Calculated properties

compound	space group	system	lab value	functional	remark	result
Zr3Ru2FeAs3	Ima2	-	-	GGA-PBE	-	lattice constant a 7.451 Å; lattice constant b 11.66 Å; lattice constant c 6.790 Å
Ti₆PtNi₆Ga₁₆	Fm3̄m	-	-	GGA-PBE	-	lattice constant a 11.95 Å
LiF	-	-	a = 4.017 Å (NaCl type), density 2.63 g/cm³ (theoretical density)	GGA-PBEsol	-	lattice constant a 3.998 Å; density 2.695 g/cm³; mean distance to the nearest neighbour 1.999 Å; shortest distance from Li to its first shell of neighbours 1.999 Å; longest distance from Li to its first shell of neighbours 1.999 Å
Tl₂ZnZrS₄	C2/m	-	-	GGA-PBE	-	lattice constant a 15.03 Å; lattice constant b 3.713 Å; lattice constant c 6.862 Å; density 6.054 g/cm³; mean distance to the nearest neighbour 2.650 Å; β of the conventional cell 96.42 °
PdNi₃Ge₂Si₂	Pm	-	-	GGA-PBE	-	lattice constant a 5.396 Å; lattice constant b 3.444 Å; lattice constant c 5.914 Å; density 7.312 g/cm³; mean distance to the nearest neighbour 2.350 Å; β of the conventional cell 90.54 °
Nb₃CS₂	P3̄m1	-	-	GGA-PBEsol	-	lattice constant a 3.137 Å; lattice constant c 19.72 Å; density 7.013 g/cm³; mean distance to the nearest neighbour 2.376 Å; shortest distance from C to its first shell of neighbours 2.156 Å; longest distance from C to its first shell of neighbours 2.235 Å
rhombohedral Fe₂S₃O₁₂	-	-2% biaxial strain in the (0001) plane	unstrained Fe2S3O12 (R-3): density 3.097 g/cm³; unstrained Fe2S3O12 (R-3): a = 8.229, c = 22.177 Å (diffraction)	GGA-PBEsol	-	lattice constant a 8.116 Å; lattice constant c 22.77 Å; density 3.067 g/cm³; mean distance to the nearest neighbour 1.537 Å; shortest distance from O to its first shell of neighbours 1.474 Å; longest distance from O to its first shell of neighbours 1.482 Å
InAlO₃	R3	-	-	GGA-PBEsol	-	lattice constant a 5.092 Å; lattice constant c 14.98 Å; density 5.621 g/cm³; mean distance to the nearest neighbour 1.950 Å; shortest distance from Al to its first shell of neighbours 1.883 Å; longest distance from Al to its first shell of neighbours 2.002 Å
ZnCd₃O₄	P4̄3m	-	-	GGA-PBE	-	lattice constant a 4.994 Å; density 6.221 g/cm³; mean distance to the nearest neighbour 2.089 Å; shortest distance from O to its first shell of neighbours 2.012 Å; longest distance from O to its first shell of neighbours 2.217 Å
tetragonal rutile SnO₂	-	+1% biaxial strain in the (001) plane	unstrained SnO2 (cassiterite, P42/mnm): density 7 g/cm³ (synthetic); unstrained SnO2 (rutile (cassiterite), P42/mnm): a = 4.738 Å (ceramic, X-ray diffraction)	LDA	-	lattice constant a 4.778 Å; lattice constant c 3.177 Å; density 6.903 g/cm³; mean distance to the nearest neighbour 2.059 Å; shortest distance from O to its first shell of neighbours 2.059 Å; longest distance from O to its first shell of neighbours 2.067 Å
AlSb	Cm	started as P1	AlSb (zincblende, F-43m): density 4.22 g/cm³	GGA-PBEsol	-	lattice constant a 20.52 Å; lattice constant b 3.900 Å; lattice constant c 5.817 Å; density 5.362 g/cm³; mean distance to the nearest neighbour 2.829 Å; β of the conventional cell 98.26 °
10H-ZnS	-	-2.4% uniaxial strain along [0001]	unstrained ZnS (wurtzite 10H, P63mc): a = 3.824, c = 31.2 Å; unstrained ZnS (wurtzite, P63mc): density 4 g/cm³ (293 to 298 K)	GGA-PBE	-	lattice constant a 3.871 Å; lattice constant c 30.69 Å; density 4.063 g/cm³; mean distance to the nearest neighbour 2.335 Å; shortest distance from Zn to its first shell of neighbours 2.333 Å; longest distance from Zn to its first shell of neighbours 2.354 Å
α-BiFeO₃	-	-	a = 5.572, c = 13.853 Å (295 K, X-ray powder diffraction), density 8.331 g/cm³ (perovskite, from unit-cell volume)	r²SCAN	not the ground state	lattice constant a 5.598 Å; lattice constant c 13.98 Å; density 8.215 g/cm³; mean distance to the nearest neighbour 2.011 Å; shortest distance from Fe to its first shell of neighbours 1.944 Å; longest distance from Fe to its first shell of neighbours 2.170 Å
CoVC2	Pnma	-	-	GGA-PBE	-	lattice constant a 6.081 Å; lattice constant b 2.560 Å; lattice constant c 8.361 Å
PrNi₉Si₂	I4₁/amd	-	-	GGA-PBE	-	lattice constant a 9.820 Å; lattice constant c 6.211 Å
ZnHgSSe	P3m1	at 0.5 GPa	-	r²SCAN	-	lattice constant a 4.075 Å; lattice constant c 6.724 Å; density 6.475 g/cm³; mean distance to the nearest neighbour 2.416 Å; shortest distance from Hg to its first shell of neighbours 2.553 Å; longest distance from Hg to its first shell of neighbours 2.635 Å
Li₂Cu₂TiS₄	I4̄2m	-	-	GGA-PBE	-	lattice constant a 5.682 Å; lattice constant c 10.27 Å; density 3.174 g/cm³; mean distance to the nearest neighbour 2.329 Å
Cd5S4Te	R3m	+1.5% uniaxial strain along [0001]	-	GGA-PBEsol	-	lattice constant a 4.191 Å; lattice constant c 52.58 Å; density 5.095 g/cm³; mean distance to the nearest neighbour 2.557 Å; shortest distance from Te to its first shell of neighbours 2.744 Å; longest distance from Te to its first shell of neighbours 2.820 Å
In4Ga3PAs6	R3m	-1.5% uniaxial strain along [0001]	-	GGA-PBE	-	lattice constant a 4.236 Å; lattice constant c 71.45 Å; density 5.154 g/cm³; mean distance to the nearest neighbour 2.536 Å; shortest distance from In to its first shell of neighbours 2.558 Å; longest distance from In to its first shell of neighbours 2.655 Å
Co2AgCu2	C2/m	-	-	GGA-PBEsol	-	lattice constant a 8.019 Å; lattice constant b 3.520 Å; lattice constant c 5.844 Å; density 9.667 g/cm³; mean distance to the nearest neighbour 2.494 Å; β of the conventional cell 132.7 °
Ti₂Nb₃CN₄	Immm	+2.4% biaxial strain in the (010) plane	-	GGA-PBEsol	-	lattice constant a 3.121 Å; lattice constant b 4.274 Å; lattice constant c 15.77 Å; density 6.986 g/cm³; mean distance to the nearest neighbour 2.141 Å; shortest distance from N to its first shell of neighbours 2.140 Å
CrGaO₃	R32	+1.5% biaxial strain in the (0001) plane	-	GGA-PBEsol	-	lattice constant a 5.072 Å; lattice constant c 13.14 Å; density 5.779 g/cm³; mean distance to the nearest neighbour 1.960 Å; shortest distance from O to its first shell of neighbours 1.951 Å; longest distance from O to its first shell of neighbours 2.073 Å
Rh₃PtNi₂Al₆	P4mm	-0.75% biaxial strain in the (001) plane	-	r²SCAN	-	lattice constant a 2.931 Å; lattice constant c 18.03 Å; density 8.395 g/cm³; mean distance to the nearest neighbour 2.539 Å; shortest distance from Pt to its first shell of neighbours 2.650 Å; longest distance from Pt to its first shell of neighbours 3.178 Å
spinel ZnIn2O4	Fd-3m	-	-	GGA-PBE	-	lattice constant a 9.054 Å; density 6.426 g/cm³; mean distance to the nearest neighbour 2.100 Å
Fe2CoNi5	P4/mmm	-	-	GGA-PBEsol	-	lattice constant a 4.905 Å; lattice constant c 3.524 Å; density 9.089 g/cm³; mean distance to the nearest neighbour 2.450 Å
NaAgHgO₂	I4mm	at 5 GPa	-	GGA-PBEsol	-	lattice constant a 3.290 Å; lattice constant c 13.21 Å; density 8.438 g/cm³; mean distance to the nearest neighbour 2.126 Å; change in volume -6.339 %
Ga₃AlP₂As₂	Cm	+0.75% uniaxial strain along [001]	-	GGA-PBE	-	lattice constant a 13.16 Å; lattice constant b 3.969 Å; lattice constant c 6.937 Å; density 4.169 g/cm³; mean distance to the nearest neighbour 2.415 Å; shortest distance from Al to its first shell of neighbours 2.388 Å
SnSi7	Cm	+3% uniaxial strain along [100]	-	r²SCAN	-	lattice constant a 15.09 Å; lattice constant b 3.912 Å; lattice constant c 6.824 Å; density 2.966 g/cm³; mean distance to the nearest neighbour 2.393 Å; shortest distance from Sn to its first shell of neighbours 2.515 Å
PtFe	R3̄m	-	PtFe (P4/mmm): density 15.5 g/cm³ (equiatomic permanent-magnet alloy)	GGA-PBEsol	not the ground state	lattice constant a 2.684 Å; lattice constant c 25.72 Å; density 15.58 g/cm³; mean distance to the nearest neighbour 2.555 Å; shortest distance from Pt to its first shell of neighbours 2.600 Å; longest distance from Pt to its first shell of neighbours 2.876 Å
MoPt2Si3	Pmc21	-1.5% uniaxial strain along [001]	MoPt2Si3 (Pmc21): a = 3.484, b = 9.151, c = 5.482 Å (293 K, diffraction, on the paper's own axes)	GGA-PBE	-	lattice constant a 3.536 Å; lattice constant b 9.258 Å; lattice constant c 5.441 Å; density 10.63 g/cm³; mean distance to the nearest neighbour 2.449 Å; shortest distance from Si to its first shell of neighbours 2.397 Å
Sm2MnRhO6	P21/c	-	-	PBE+U	-	lattice constant a 5.457 Å; lattice constant b 5.861 Å; lattice constant c 9.195 Å; β of the conventional cell 124.7 °
K2SrH2Br2	P4/mmm	at 8 GPa	-	r²SCAN+D3(BJ)	-	lattice constant a 4.298 Å; lattice constant c 8.896 Å; density 3.311 g/cm³; mean distance to the nearest neighbour 2.613 Å; shortest distance from Sr to its first shell of neighbours 2.149 Å; longest distance from Sr to its first shell of neighbours 2.149 Å